DFT results

Pb3CdSSe3 (R3m) (-1% biaxial strain in the (0001) plane) was studied in DFT-PBEsol, where its strain normal to the (0001) plane equals 1.123 %. Within AM05, rock-salt ScN (Fm3̄m) is found to have a volume of 11 Å³/atom. When it is measured, the volume is 10.94 Å³/atom (diffraction). hexagonal BN was studied in DFT (LDA), where its volume equals 9 Å³/atom. In the lab, it shows a volume of 9.04 Å³/atom (diffraction). orthorhombic Zr₂VCo₃Si₃ (Amm2) (in the unit cell of Zr₂VRu₃Si₃) was studied in RPBE, where its density of states within about 0.2 eV of the Fermi level equals 0.851 states/eV per atom, its spin polarisation near the Fermi level equals -28.46 % and its largest spin moment on one atom equals 0.466 μB. trigonal InGaN₂ (P3m1) (pressure: 4 GPa) was studied in GW (G₀W₀@PBE), where its theoretical smallest direct gap equals 0.927 eV. When In0.5Ga0.5N (alloy, wurtzite, P63mc) is measured, the band gap is 1.75 eV (film, 295 K, optical absorption). orthorhombic GeSi₂O₆ (C222) (+3% [010] uniaxial strain) was studied in LAK, where its mean electron effective mass equals 0.51 m_e. rhombohedral CdZnSe₂ (R3m) (+1% (0001) biaxial strain) was studied in RPBE, where its energy relative to the unstrained cell equals 1.349 meV/atom and its mean in-plane stress, positive in tension equals 0.794 GPa. γ-WO₃ (-1.6% [100] uniaxial strain) was studied in DFT-PBE (remark: doubtful), where its mean electron effective mass equals 0.52 m_e. When unstrained WO3 (P21/c) is measured, the electron mass is 0.9 m_e (298 K, approximate value). Within rev-vdW-DF2, trigonal SnReS₂Se₂ (P3m1) is found to have a formation energy of -0.2 eV/atom. rhombohedral LiAsF₆ (R3̄) (shear strain of +2.25% between the [112̄0] and [11̄00] directions) was studied in DFT-HSE06, where its theoretical smallest direct gap equals 7.555 eV. hexagonal ScFeGe (P6̄2m) ((0001)-layered antiferromagnetic order) was studied in DFT-PBE, where its density equals 5.936 g/cm³ and its mean distance to the nearest neighbour equals 2.585 Å. In2Ga2AlN5 (C2221) was studied in TASK, where its hole mass (harmonic mean over directions) equals 0.393 m_e. tetragonal Ba₂ZrTiO₆ (P4/mmm) (+2% [001] uniaxial strain) was studied in PET-OMAD-S (machine-learned potential), where its energy relative to the unstrained cell equals 4.073 meV/atom and its uniaxial stress, positive in tension equals 4.696 GPa. Within DFT-PBEsol, HfWN2 (Cm) is found to have a density of states within about 0.4 eV of the Fermi level of 0.354 states/eV per atom and an energy relative to the C2/m order of 3.291 meV/atom. Within DFT-PBEsol, tetragonal Zn₃SSe₂ (I4̄m2) (-1% [001] uniaxial strain) is found to have a theoretical smallest direct gap of 1.465 eV. Within DFT-r2SCAN, monoclinic Ta₃NbC₄ (C2/m) is found to have a density of states within about 0.2 eV of the Fermi level of 0.327 states/eV per atom.